- Al4AsSbBi2 (space group No. 10): PBEsol average volume per atom 23.0 Å³ per atom
- ZnSnPb2Se4 (space group No. 6): r²SCAN average volume per atom 31.4 Å³ per atom
- defect stannite In2ZnSe4 (space group No. 121): MACE-MPA-0 (machine-learned potential) average volume per atom 28.8 Å³ per atom; vs experimental value: In2ZnSe4 (I-4): volume 26.60 Å³/atom (diffraction)
- ThLi2Cs2O4 (space group No. 12): r²SCAN average volume per atom 17.5 Å³ per atom
- Ir3Ru (space group No. 47): PBEsol average volume per atom 13.9 Å³ per atom
- AlAu2Zr (space group No. 194): PET-OMat-S (machine-learned potential) average volume per atom 18.8 Å³ per atom
- Ir4ScY3 (space group No. 123): vdW-DF-cx average volume per atom 18.5 Å³ per atom
- CaC2N2Se2 (space group No. 15), uniaxial strain ε = +3.6% along [010]: optPBE-vdW average volume per atom 19.4 Å³ per atom
- Zn2HgCdS4 (space group No. 8), at p = 2 GPa: PBEsol average volume per atom 21.4 Å³ per atom
- B2 AlRh, uniaxial strain ε = -2% along [110]: r²SCAN average volume per atom 13.1 Å³ per atom
- ZnSnSb2 (space group I-42d), -3% uniaxial strain along [110]: HISS average volume per atom 30.6 Å³ per atom
- MgCd3O4 (space group I4/mmm): MACE-MPA-0 (machine-learned potential) average volume per atom 12.7 Å³ per atom
- D022 Mn3Ge: LDA (remark: not the ground state; doubtful) average volume per atom 11.1 Å³ per atom
- Al3SbS4Se2 (space group No. 8): SevenNet-0 (machine-learned potential) average volume per atom 26.5 Å³ per atom
- GaRbCs2F6 (space group No. 225): PBEsol average volume per atom 19.0 Å³ per atom
- HfB (space group Cmcm): r2SCAN-L average volume per atom 12.9 Å³ per atom
- KRhSe2 (space group P-3m1): PBEsol average volume per atom 22.6 Å³ per atom
- In2Ga3BP6 (space group Pmm2): r²SCAN average volume per atom 20.4 Å³ per atom
- In2CuAsSe2 (space group No. 119), (001) plane strained biaxially by +3%: BEEF-vdW average volume per atom 28.1 Å³ per atom
- TaLaBa2O6 (space group No. 12), (001) plane strained biaxially by -1%: LDA average volume per atom 15.3 Å³ per atom
- ordered Sc0.5Al0.5N (space group No. 156), (11-20) plane strained biaxially by -1%: PET-MAD-S 1.6 (machine-learned potential) average volume per atom 12.3 Å³ per atom
- Ag2ZnSnS4 (space group I-42m), +1.5% biaxial strain in the (001) plane: optB86b-vdW average volume per atom 23.1 Å³ per atom
- Nb4CN (space group No. 119): r2SCAN+SOC average volume per atom 14.0 Å³ per atom
- ordered Mg0.75Zn0.25O (space group No. 12), (010) plane strained biaxially by -0.8%: r²SCAN average volume per atom 9.3 Å³ per atom